rVV10 predicts that SbBSe (space group R-3m) (+3% biaxial strain in the (0001) plane) has a volume per atom of 20.7 Å³/atom. GGA-PBEsol predicts that CuAgCdSiSe2Te2 (space group C2) has a volume per atom of 26.1 Å³/atom. r²SCAN predicts that Zr2Sn (space group P63/mmc) has a volume per atom of 22.1 Å³/atom. PET-OMAD-S (machine-learned potential) gives GeSiC (space group Ima2) (at 6 GPa) a volume per atom of 12.8 Å³/atom. optPBE-vdW predicts that MoBaS4 (space group I41/a) has a volume per atom of 28.9 Å³/atom. HSE predicts that Sn3Cu3Ag (space group I4mm) has a volume per atom of 19.0 Å³/atom. SevenNet-0 (machine-learned potential) predicts that FeVTa4 (space group C2/m) has a volume per atom of 16.2 Å³/atom. GGA-PBEsol predicts that Ga5AsSb4 (space group I-4) has a volume per atom of 27.3 Å³/atom. r²SCAN+D3(BJ) predicts that C14H24Sn2 (space group C2/m) has a volume per atom of 10.6 Å³/atom. GFN1-xTB (tight binding) predicts that AgIr8 (space group I4/mmm) has a volume per atom of 15.8 Å³/atom. r²SCAN predicts that Sn2CuAu2Ni3 (space group Pm) (+2.4% uniaxial strain along [100]) has a volume per atom of 15.0 Å³/atom. DFT-LDA gives rocksalt YN (space group Fm-3m) (-1.6% biaxial strain in the (110) plane) a volume per atom of 13.7 Å³/atom. In the lab, unstrained YN (Fm-3m) shows a volume of 14.50 Å³/atom (diffraction). DFT-LDA predicts that Pt4CdCa2Ge3 (space group P-4m2) has a volume per atom of 18.6 Å³/atom. r²SCAN gives ZnIn3AsSe4 (space group P1) a volume per atom of 28.0 Å³/atom. MACE-MPA-0 (machine-learned potential) predicts that La3SiN (space group Cmcm) (remark: doubtful: it relaxed to a cell whose proportions differ from the given one's by over 8%) has a volume per atom of 24.6 Å³/atom. r²SCAN predicts that Pt3RuZr2Si4 (space group P-4m2) has a volume per atom of 16.0 Å³/atom.